tetragonal Ca₂Pt₄GaSi₃ in P4̄m2, neutral Si monovacancy (4-fold site), 40-atom cell, from the pure elements
functional: N12
remark: doubtful: it includes the strain energy of another functional's geometry
formation energy: 1.65 eV

rhombohedral Nb₆Mo₆Pb₂SiGe in R3
functional: hybrid DFT (HSE06)
calculated band gap: 0.00 eV

A15 Nb₃Rh, substitutional Sb on the Rh site, 1 in 8
functional: DFT (r2SCAN)
lattice constant a: 5.165 Å
mean distance from the doped site to its 12 nearest neighbours: 2.909 Å
change in volume per atom: 0.932 %

trigonal BeZn₂Se₃ in P3m1
functional: DFT-PBEsol
shear modulus (Hill average): 33.55 GPa
Young's modulus (Hill average): 86.58 GPa
Poisson's ratio (Hill average): 0.290
longitudinal speed of sound in a polycrystal: 4.729 km/s
transverse speed of sound in a polycrystal: 2.570 km/s
elastic Debye temperature: 311.8 K

tetragonal ordered Ta₀.₈Nb₀.₂Mo in P4/mmm, (1 0 1) facet, 9.4 Å film
functional: hybrid DFT (HSE06)
density of states within about 0.2 eV of the Fermi level: 0.670 states/eV per atom

cubic nickel disilicide in Fm3̄m, substitutional Ir on the Si site, 1 in 16
functional: LDA (VWN)
density of states within about 0.4 eV of the Fermi level: 0.332 states/eV per atom

orthorhombic MgNiIn in Pnma, (0 1 0) facet, 6.4 Å film
functional: SevenNet-l3i5 (machine-learned potential)
surface energy: 0.71 J/m²

theta-TaN in P-6m2
functional: DFT-PBEsol
volume: 10.6 Å³ per atom
measured: volume = 10.78 Å³/atom (diffraction)

tetragonal Al₂SSe₂ in I4₁md, substitutional P on the S site, 1 in 6
functional: optPBE-vdW
substitution energy: 2.51 eV

V4CrMn in P4/mmm, (110) surface, 8.1 Å film
functional: DFT (LDA)
remark: doubtful: it includes the strain energy of another functional's geometry
surface energy: 3.36 J/m²

monoclinic H₄MnO₂Cl₂ in C2/m
functional: SCAN
remark: not the ground state
calculated band gap: 2.93 eV

tetragonal Co₃Pt₅ in P4/mmm, (1 1 0) facet, 3.8 Å film
functional: MACE-MPA-0 (machine-learned potential)
surface energy: 2.07 J/m²